compound; space group; case; method; remark; highest optical phonon frequency at Γ [cm^-1]; experiment
zinc-blende CdTe; F-43m; -0.5% uniaxial strain along [001]; PET-OMAD-S (machine-learned potential); without LO-TO splitting; 144; unstrained CdTe (F-43m): highest zone-centre phonon = 141 cm⁻¹ (Raman scattering)